Calculated properties

[OFR2] MnFeCoSn (space group Pmmm, orthorhombic): average volume per atom = 13.4 A^3/atom
[GGA-PBEsol] TiVGe (space group I4/mmm, tetragonal): average volume per atom = 14.6 A^3/atom
[PET-OMAD-S (machine-learned potential)] ZnHgSeTe (space group P3m1, trigonal), under biaxial strain of +1.5% in the (001) plane: average volume per atom = 28.9 A^3/atom
[r2SCAN meta-GGA] antiperovskite Sr3PbO (space group Pm-3m): average volume per atom = 27.6 A^3/atom; vs measured: volume = 27.32 Å³/atom (diffraction)
[GGA-PBEsol] NbRhCo4 (space group F-43m, cubic): average volume per atom = 12.0 A^3/atom
[HSE06 hybrid DFT] CdInGaSnAs4 (space group I-4, tetragonal): average volume per atom = 26.9 A^3/atom
[GGA-PBEsol] VPd2Pt (space group P4/mmm, tetragonal), under biaxial strain of -1.6% in the (100) plane: average volume per atom = 14.0 A^3/atom
[PET-MAD-S 1.6 (machine-learned potential)] MoSi5C6 (space group P3m1, trigonal): average volume per atom = 10.7 A^3/atom
[PBEsol+D3(BJ)] CsKLi2Te2 (space group P-3m1, trigonal): average volume per atom = 29.9 A^3/atom
[GGA-PBEsol] La2Cu2GeSi (space group P4mm): average volume per atom = 20.6 A^3/atom
[MACE-MPA-0 (machine-learned potential)] Ti3Mg2 (space group R-3m, rhombohedral), under biaxial strain of -2.4% in the (0001) plane: average volume per atom = 18.3 A^3/atom
[mBEEF] CuCo5 (space group P-62m, hexagonal): average volume per atom = 10.7 A^3/atom
[PET-OMat-S (machine-learned potential)] Mg2Cd2HgTe5 (space group R3m), -2.4% biaxial strain in the (0001) plane: average volume per atom = 34.7 A^3/atom
[PET-MAD-S 1.6 (machine-learned potential)] Cd3Zn2SeSTe3 (space group Cm, monoclinic): average volume per atom = 28.9 A^3/atom
[PET-MAD-S 1.6 (machine-learned potential)] Mg2CdZnSe4 (space group R3m): average volume per atom = 26.0 A^3/atom
[GGA-PBEsol] ordered TiSi0.5Ge0.5 (space group P2/m, monoclinic): average volume per atom = 14.8 A^3/atom
[PET-OMat-S (machine-learned potential)] In4GaPAs4 (space group Imm2, orthorhombic): average volume per atom = 27.8 A^3/atom
[GGA-PBEsol] Ta3NbRh4In2 (space group Amm2, orthorhombic), under biaxial strain of +1.6% in the (010) plane: average volume per atom = 16.9 A^3/atom
[r2SCAN meta-GGA] GaAl3N2P2 (space group P3m1, trigonal): average volume per atom = 15.3 A^3/atom
[r²SCAN+rVV10] CaMnSe2O8 (space group C2/m, monoclinic): average volume per atom = 13.7 A^3/atom
[rVV10] ZrSn2S3Se3 (space group P3m1, trigonal): average volume per atom = 24.9 A^3/atom
[r2SCAN meta-GGA] B7P3As2Sb2 (space group R3m, rhombohedral): average volume per atom = 14.0 A^3/atom
[r2SCAN meta-GGA] PbSe2 (space group Pa-3): average volume per atom = 31.5 A^3/atom
[PBEsol+D3(BJ)] Ca3Sn (space group Pm-3m, cubic): average volume per atom = 28.6 A^3/atom
[PET-OMat-S+D3(BJ) (machine-learned potential)] ZrVBr6 (space group P-31m): average volume per atom = 29.4 A^3/atom
[HISS] PdPt2Bi2 (space group R-3m, rhombohedral): average volume per atom = 21.0 A^3/atom
[optB88-vdW] Y2CoCuC (space group P4/mmm, tetragonal): average volume per atom = 17.5 A^3/atom
[SOGGA] TiZr2 (space group P6/mmm): average volume per atom = 19.9 A^3/atom
[r²SCAN+rVV10] HfTiGe2O8 (space group Pmmm): average volume per atom = 10.4 A^3/atom
[OFR2] TiGe (space group P4/mmm): average volume per atom = 17.0 A^3/atom
[DFT-LDA] cubic GaN: average volume per atom = 11.5 A^3/atom; vs measured: GaN (P63mc): volume = 11.52 Å³/atom (diffraction)
[SevenNet-0 (machine-learned potential)] CaNiSi2 (space group R3m): average volume per atom = 17.8 A^3/atom